{"compound": "MnAg4SeO6", "space_group": "C2/c, #15", "method": "PBE+U", "lattice parameter a [Å]": 11.24, "b-axis lattice constant [Å]": 11.48, "unit-cell parameter c [Å]": 5.290, "∠(a, c) of the conventional cell [degrees]": 108.5}
{"compound": "TiHf2C3", "space_group": "P-3m1, #164", "system": "ε_biax = -0.75% in the (0001) plane", "method": "LDA (VWN)", "calculated VBM–CBM gap [eV]": 0.00}
{"compound": "Ag3SiP7", "space_group": "P2_1/m, #11", "method": "PET-OMat-S (machine-learned potential)", "remark": "without LO-TO splitting", "top zone-centre optical mode [1/cm]": 459}
{"compound": "anatase hafnium oxide", "method": "r²SCAN+rVV10", "remark": "doubtful: it includes the strain energy of another functional's geometry", "ΔE vs. fluorite phase [meV/atom]": -16.23}
{"compound": "Zn4Mn3Fe", "space_group": "P4/mmm, #123", "method": "PBEsol", "lattice parameter a [Å]": 5.280, "unit-cell parameter c [Å]": 3.596, "crystal density [g cm⁻³]": 7.988, "average nearest-neighbour interatomic distance [Å]": 2.588, "minimum first-shell coordination distance d_min of Mn [Å]": 2.592, "maximum first-shell bond length around manganese [Å]": 2.640}
{"compound": "PtTiSi2", "space_group": "Pmn2_1, #31", "method": "PET-OMAD-S (machine-learned potential)", "wavenumber of the lowest-lying optical phonon at the Brillouin zone centre (negative if imaginary) [1/cm]": 100.4}
{"compound": "ordered Hg0.5Zn0.5S", "space_group": "P3m1, #156", "system": "same cell size and shape as HgZnSe2", "method": "SevenNet-l3i5 (machine-learned potential)", "remark": "without LO-TO splitting", "top zone-centre optical mode [1/cm]": 246}
{"compound": "ScAlN2", "space_group": "P3m1", "system": "-0.75% uniaxial strain along [0001]", "method": "HSE06", "calculated VBM–CBM gap [eV]": 4.52}
{"compound": "Rh", "space_group": "Fm-3m", "system": "at 3 GPa", "method": "LDA", "volume per atom [A^3/atom]": 13.1, "experiment": "Rh (Fm-3m) at ambient pressure: volume 13.75 Å³/atom (diffraction)"}
{"compound": "cubic SRO", "space_group": "Pm-3m, #221", "method": "rSCAN", "net magnetic moment μ [μ_B/atom]": 0.42, "experiment": "SrRuO3 (orthorhombic perovskite, Pnma): saturation moment per atom 0.28 μB"}
{"compound": "LaSb2FeO6", "space_group": "R3", "system": "at 5 GPa", "method": "PET-OMat-S (machine-learned potential)", "volume per atom [A^3/atom]": 14.2}
{"compound": "rutile-type silica", "system": "ε_[100] = +3%, uniaxial", "method": "HSE06@PBE", "calculated lowest direct band-gap energy E_dir [eV]": 7.393, "experiment": "unstrained SiO2 (P42/mnm): optical gap 8.75 eV (single crystal, 290 K, optical absorption threshold)"}